DFT results

Crystal, Symmetry, Case, measured, Method, Remark, Calculated smallest direct gap [eV]
YSc2N3, Immm, "(010) surface, 6.9 Å film", -, DFT-PBE, -, 0.171
Ge2Sb2Te5, Cm, "(010) face, thickness t = 12.0 Å", "bulk Ge2Sb2Te5 (alloy, P-3m1): optical gap 0.5 eV (optical absorption edge)", DFT-r2SCAN, -, 0.691
MoSSe, P63mc, "isolated sheet, 3-layer", -, DFT (LDA), -, 0.494
AgNO2, Imm2, "isolated sheet, 3-layer", -, optB88-vdW, -, 1.391
ScGaAl2N4, Cm, "(010) face, thickness t = 8.1 Å", -, DFT-PBE, -, 2.182
Pb3SnI8, P2/m, "isolated sheet, 2-layer", -, r2SCAN+D3(BJ), -, 2.561
monoclinic Ag2CO3, -, -, -, HSE06@PBE, -, 2.595
zinc-blende Si0.5Ge0.5, -, "(110) face, H-capped slab of thickness 5.9 Å", -, DFT-HSE06, -, 2.295
InBP2, R3m, "(11-20) face, thickness t = 7.3 Å", -, DFT-PBE, -, 0.797
1T-HfSe2, P-3m1, "sheet, 2 layers", "bulk HfSe2 (1T, P-3m1): smallest direct gap 2.02 eV (reflectivity)", DFT-HSE06, -, 2.206
ordered Cd0.5Zn0.5Te, Pmn21, -, -, DFT-r2SCAN, -, 1.367
scheelite-type NaO4I, I41/a, "(001) face, thickness t = 8.5 Å", -, DFT-r2SCAN, -, 2.943
Sc2Sb2SeTe5, Cm, "(010) face, thickness t = 8.0 Å", -, DFT-HSE06, "doubtful: the step to a band edge, which was taken from another method's bands, may not hold here", 0.743
PbMgSeTe, R3m, -, -, DFT-r2SCAN, -, 1.410
Na2PtH6, Fm-3m, "(110) face, thickness t = 5.1 Å", -, DFT-PBEsol, -, 4.130
ordered GaP0.5Sb0.5, -, "(11-20) slab, around 8 Å thick, {110} surface in the parent cubic setting, substitutional As on the outermost Sb sites", -, DFT-HSE06, -, 1.859
SnSSe, C2/m, -, -, GLLB-SC, -, 1.704
MgO, Fm-3m, "(110) surface, 7.4 Å film", bulk MgO (Fm-3m): band gap 8.0 eV (probably optical gap), HSE06@PBE, -, 3.530
W4S3O5, Cm, -, -, HSEsol, -, 2.010
LiNbO3, C2/c, "(001) surface, 14.7 Å film", bulk LiNbO3 (R3c): smallest direct gap 4.12 eV (optical absorption), HSEsol, -, 4.097
GaBAs2, R3m, "(11-20) surface, 3.7 Å film", -, HSE06@PBE, -, 2.083
SrSiN2, P21/c, "(010) face, thickness t = 10.9 Å", "bulk SrSiN2 (P21/c): optical gap 4.2 eV (roughly, at an unstated temperature)", HSE06@PBE, -, 3.282
wurtzite ZnSe, P63mc, -, band gap 2.83 eV (wurtzite), HSE06@PBE, -, 2.338
ScAl3N4, P3m1, "(11-20) surface, 6.4 Å film", -, DFT-HSE06, -, 3.700
alpha-cristobalite-like CO2, P41212, "(100) surface, 8.0 Å film", -, PBE0@PBE, -, 7.302
NaCl-type RbBr, -, "(001) face, thickness t = 17.0 Å", "bulk RbBr (rocksalt, Fm-3m): band gap 7.4 eV", DFT-HSE06, -, 5.348
KCaCO3F, P-6m2, "(11-20) face, thickness t = 5.2 Å", -, vdW-DF-cx, -, 4.413
ordered MoS1.5Se0.5, P21/m, "isolated sheet, 2-layer", -, r2SCAN+rVV10, -, 1.657
rhombohedral Al4C3, -, "(11-20) face, thickness t = 6.7 Å", -, PBE+D3(BJ), -, 1.669
Bi2O2Se, I4/mmm, -, -, HSE06@PBE, -, 2.148
rutile (TiO2), -, "(100) face, thickness t = 4.6 Å", "bulk TiO2 (rutile, P42/mnm): smallest direct gap 3.2 eV", DFT-PBEsol, -, 3.296
Ge3STe2, Cm, "(010) face, thickness t = 4.0 Å", -, DFT-PBEsol, -, 0.826